formula, space group, functional, result, experiment
Li2BeGeS4, I-4, r²SCAN, minimum beryllium–sulfur bond distance d_min 2.12 Å; minimum germanium–sulfur bond distance d_min 2.23 Å; minimum lithium–sulfur bond distance d_min 2.42 Å, -
Cu₂NiAl, P4/mmm, r²SCAN, DOS(EF) 0.50 per eV per atom, -
AgIn₁₇Ga₁₁, Cm, r²SCAN, mean Bader atomic volume of silver 21.1 Å^3; mean Bader atomic volume of indium 25.1 Å^3; mean Bader atomic volume of gallium 20.7 Å^3, -
Ba₂CuSi, Amm2, r²SCAN, interband contribution to ε2 at 3 eV 10; interband contribution to ε2 at 5 eV 5.0, -
AlV₃O₆, C2, r2SCAN+U, mean atoms-in-molecules (AIM) charge on Al 2.57 e; mean atoms-in-molecules (AIM) charge on V 1.91 e; mean atoms-in-molecules (AIM) charge on O -1.38 e, -
2H delafossite CuCrO₂, -, r2SCAN+U, bulk elastic modulus 173 GPa, "CuCrO2 (R-3m): bulk modulus 156.7 GPa (powder, high-pressure X-ray diffraction)"
Cs2TlAl3F12, R-3m, r²SCAN, theoretical VBM–CBM gap 6.22 eV, -
Hf3TaFe4, P4/mmm, r²SCAN, bulk elastic modulus 171 GPa, -
Co₂B, I4/mcm, r²SCAN, unscreened plasma energy of the conduction electrons 4.32 eV; smallest eigenvalue of the unscreened plasma frequency tensor 3.88 eV; Q_LSP (−ε′/ε″) at 633 nm 0.05; absorptance averaged over the solar spectrum in the opaque limit 40 %; luminous transmittance T_lum for a 10 nm thin film 23 %; interband ε2 averaged over 800–2500 nm 41, -
K₃Ta₃O₆(BO₃)₂, P6̄2m, r²SCAN, E(VB) − E(VB−1) 0.00 eV, -
Ag2Au5Ga, Pbam, r²SCAN, n(Ga 4p) per atom summed over filled states 2.5; centroid of the occupied Ga 4p PDOS (EF = 0) -4.34 eV, -
C4H7Al3FN2O12P3, P-1, r2SCAN+rVV10, n(F 2p) per atom summed over filled states 5.7; centroid of the occupied F 2p PDOS (E_VBM = 0) -3.41 eV, -